DFT results

When Co6NiPt in P4/mmm (1 + 1 superlattice) is calculated with PBEsol, the net magnetic moment μ is 1.4 Bohr magnetons per atom.
When Heusler FeCo2Ge is calculated with BLYP, the net magnetic moment μ is 1.3 Bohr magnetons per atom. Measurements on it find a saturation moment per atom of 1.425 μB (full-Heusler).
We ran SOGGA on Co4Ni4N in I4/mmm (1 + 1 superlattice) and found that its net magnetic moment μ is 0.8 Bohr magnetons per atom.
When MnFeAl4 in P4/mmm is calculated with PBEsol, the net magnetic moment μ is 0.2 Bohr magnetons per atom.
We ran PBEsol on MnCoFe2Al8 in P4/mmm (2 + 2 superlattice) and found that its net magnetic moment μ is 0.1 Bohr magnetons per atom.
We ran HSE06 on cesium manganese bromide (CsMnBr3) in P63/mmc (remark: not the ground state) and found that its net magnetic moment μ is 1.0 Bohr magnetons per atom.
We ran HSE06 on Cu3FeSe2S2 in P-42m (2 + 2 superlattice) and found that its net magnetic moment μ is 0.4 Bohr magnetons per atom.
We ran TPSS on FeCoNi2 in P4/mmm and found that its net magnetic moment μ is 1.4 Bohr magnetons per atom.